Calculated properties

Q: What does HSEsol give for tetragonal perovskite BaTiO₃?
A: The atomic volume is 12.5 Å³/atom.
Measurements on BaTiO3 (P4mm) find a volume of 12.86 Å³/atom (diffraction).

Q: What does DFT-r2SCAN give for LiMgVO₄ (Cmcm, No. 63) (using the r2SCAN-rVV10 relaxed structure)?
A: The ε∞ is 3.43.

Task: estimate the rVV10 result for cubic Na₂S.
Answer: formation energy from the elements -1.17 eV/atom
Measurements on it find a formation enthalpy of -372 kJ/mol (cubic, 298 K).

Q: What does r2SCAN0 give for spinel CdIn₂S₄ (geometry optimized with r2SCAN)?
A: The computed smallest valence-to-conduction band separation at the same k-point is 3.36 eV.
As measured, it has a smallest direct gap of 2.5 eV (300 K, reflectivity).

Task: estimate the DFT-PBE result for niningerite (MgS) (remark: of the electrons alone, at long wavelengths).
Answer: RI 2.33 and birefringence 0.000
Experiment gives it a refractive index of 2.271 (B1, at 589 nm).

Q: What does PBE+U give for CoPS₃ (C2/m, No. 12)?
A: The cell length a is 5.963 Å, the b-axis lattice constant is 10.343 Å, the cell length c is 7.696 Å and the interaxial angle β is 105.94 °.
Experiment gives CoPS3 (C2/m) a = 5.899, b = 10.214, c = 6.666 Å (298 K, synchrotron powder XRD, on the paper's own axes).

Q: What does r2SCAN, harmonic give for K₂CrO₄ (Pnma, No. 62) (remark: without LO-TO splitting)?
A: The highest-frequency Γ mode without LO–TO splitting is 976 cm-1.

Task: estimate the SCAN result for Pb3O4 (P42/mbc).
Answer: formation energy from the elements -1.04 eV/atom
In the lab, it shows a formation enthalpy of -171.7 kcal/mol (red lead, 298 K).